When an isolated sheet of ordered W0.5Mo0.5Se1.5Te0.5 (C2/m, No. 12) (1 layer) is calculated with rev-vdW-DF2 (remark: doubtful), the ionization potential (IP) is 5.5 eV.

We ran PBEsol on carbon replacing nitrogen in WC-type NbN (1 in 18) and found that its DOS near E_F (about ±0.4 eV) is 0.186 states/eV per atom.

We ran PBE+D3(BJ) on GaScO3 (P3m1) and found that its unit-cell parameter a is 3.199 Å, its lattice constant c is 6.691 Å, its calculated density is 4.556 g/cm3, its mean nearest-neighbor separation is 1.926 Å and its average layer-to-layer distance is 6.691 Å.

We ran PBE on aluminum replacing germanium (site 5 of 5) in Ge5Si7 (P1, No. 1) (1 in 10) and found that its theoretical largest spacing between adjacent energy levels near the Fermi level is 0.369 eV and its theoretical E_gap (HOMO-LUMO) is 0.000 eV.

We ran PBEsol on the PtTe(10-10) surface (P63/mmc, No. 194) (14.6 Å film) and found that its DOS near E_F (about ±0.2 eV) is 0.545 states/eV per atom.

We ran r²SCAN+rVV10 on an isolated sheet of VSe2 (P-3m1, No. 164) (2 layers) and found that its DOS near E_F (about ±0.2 eV) is 0.782 states/eV per atom.

When Y substituting for La in CaCu5-type LaNi5 (P6/mmm) (16.7% Y) is calculated with PBE, the unit-cell parameter a is 4.980 Å, the lattice constant c is 3.980 Å, the average distance from the dopant site to its 18 nearest neighbors is 3.055 Å and the change in average atomic volume is -0.842 %.

As measured, undoped WS2 (2H, P63/mmc) has a band gap of 1.35 eV. When arsenic replacing sulfur in WS2 (P63/mmc, No. 194) (1 in 16) is calculated with PBE, the theoretical largest spacing between adjacent energy levels near the Fermi level is 0.687 eV and the theoretical E_gap (HOMO-LUMO) is 0.000 eV.